{"formula": "cubic perovskite rubidium zinc fluoride", "sg": "#221", "xc": "PET-MAD-S 1.6 (machine-learned potential)", "volume [Å³ per atom]": 13.8, "experimental value": "RbZnF3 (P63/mmc): volume = 14.50 Å³/atom (diffraction)"}
{"formula": "PbOS", "sg": "P4/nmm", "xc": "PBE+D3(BJ)", "volume [Å³ per atom]": 17.2}
{"formula": "TlBiSe₂ (thallium bismuth selenide)", "sg": "#166", "xc": "GGA-PBE", "volume [Å³ per atom]": 30.6}
{"formula": "In₇Cu₃Ni₄", "sg": "#156", "case": "10 GPa", "xc": "GGA-PBE", "remark": "doubtful", "volume [Å³ per atom]": 16.8}
{"formula": "AlWMo", "sg": "Imm2", "case": "at 16 GPa", "xc": "GGA-PBE", "volume [Å³ per atom]": 14.7}
{"formula": "Cd₃SeTe₂", "sg": "#8", "xc": "bond-order (force field)", "volume [Å³ per atom]": 31.7}
{"formula": "Ag2ZnSnS4", "sg": "I-42m", "xc": "r2SCAN+D3(BJ)-ATM", "volume [Å³ per atom]": 22.6}
{"formula": "ordered SnS₁.₇₅Se₀.₂₅", "sg": "#156", "case": "(0001) biaxial strain, ε = -1.2%", "xc": "PET-MAD-S 1.6+D3(BJ) (machine-learned potential)", "volume [Å³ per atom]": 22.9}